Simulation summary

compound  space group  system  method  remark  result  observed
CaSc3O5  Cmcm, orthorhombic  -  r2SCAN  -  heat of formation -3.57 eV per atom  -
K3Sr16Sm5As2S22  Immm, orthorhombic  -  HSE06  4f levels left out  calculated Eg^SOC 1.87 eV  -
W24Mo3TcGeAs  P4mm  -  r2SCAN  -  heat of formation 0.00 eV per atom  -
Hf2B2O7  Pnma  -  r2SCAN  -  bulk elastic modulus 213 GPa  -
HgTe  Pa-3, cubic  -  r²SCAN+rVV10  -  V/N 31.3 Å³ per atom  HgTe (F-43m): volume = 33.70 Å³/atom (diffraction)
Li4Ag5CuCd4In10S24  P-4, tetragonal  -  r²SCAN+rVV10  -  bulk elastic modulus 55 GPa  -
La3Ga3Al2O12  Ia-3d, cubic  -  r2SCAN  -  donor level depth EC − ED (hydrogenic model) 48.11 meV; hydrogenic donor radius 11.7 Å; static dielectric constant for point-charge screening 12.7  -
Y3BiTi4O14  C2/c, monoclinic  -  PBEsol  -  bulk elastic modulus 191 GPa  -
K2BeS2  Ibam, orthorhombic  -  r2SCAN  -  calculated direct band gap 4.05 eV  -
Li8Ca5MgSi4N12  C2/m, monoclinic  -  r2SCAN  -  net spin moment 0.00 μB per atom  -
Tl5Nb4Se8  R3m  (0001) surface  r²SCAN+rVV10  -  vacuum work function 3.54 eV  -
Mg3Mo7O24  Pc, monoclinic  -  r²SCAN+U  -  V/N 17.2 Å³ per atom  -
Ga2Te3  I-42d, tetragonal  -  r²SCAN+rVV10  -  bulk elastic modulus 35 GPa  -
KCu5Si3  Cmcm, orthorhombic  -  PBEsol  -  modulus of rigidity 44 GPa; Young's modulus of elasticity 115 GPa  -
RbAgHfTe2S  P2_1/m, monoclinic  -  r2SCAN  -  V/N 29.4 Å³ per atom  -
Cd2SCl2 (0001) surface  P-3m1, trigonal  -  r²SCAN+rVV10  -  E_vac − E_VBM (semilocal DFT) 7.14 eV; electron affinity Eea calculated with a semilocal XC functional 4.72 eV  -
PdGe64 (10-11) surface  R-3m, rhombohedral  -  r2SCAN  -  surface energy 1.03 J/m2  -
weberite-type Y3TaO7 (011) surface  C222_1, orthorhombic  -  r2SCAN  -  surface energy 0.94 J/m2  -
Sr8Bi3SbTe2  Pm  neutral Te vacancy, Te-rich  r²SCAN+rVV10  -  defect formation enthalpy ΔHf 4.14 eV  -
In3AsSe6  P-1  -  HSE06+D3  -  calculated direct band gap 1.36 eV; calculated Eg^SOC 0.98 eV; ρ_calc 6.06 g/cc; energy above the convex hull of competing phases 11 meV per atom  -
Hf2TiSnO8  P2, monoclinic  hydrogen in an interstitial position  derived from HSE06, and from the study of a defect (r²SCAN, against HSE06's band edges)  -  H⁺ formation energy at the hydrogen donor level 1.66 eV  -
PbSnNb2S4  P-3m1, trigonal  -  r²SCAN+rVV10  -  heat of formation -0.99 eV per atom  -
Rb3YIrO6  R-3c, rhombohedral  -  a learned potential, on a structure that the potential relaxed and DFT didn't  -  volume after relaxation with a machine-learning interatomic potential instead of DFT 17.44 Å³ per atom; MLIP formation energy (MLIP-relaxed structure, no DFT relaxation) -1.875 eV per atom; ML-potential decomposition energy (negative if stable, structure relaxed by the potential and not by DFT) 17 meV per atom  -
Ca7Mg16GeF48  P1, triclinic  -  r²SCAN0  -  ρ_calc 2.96 g/cc  -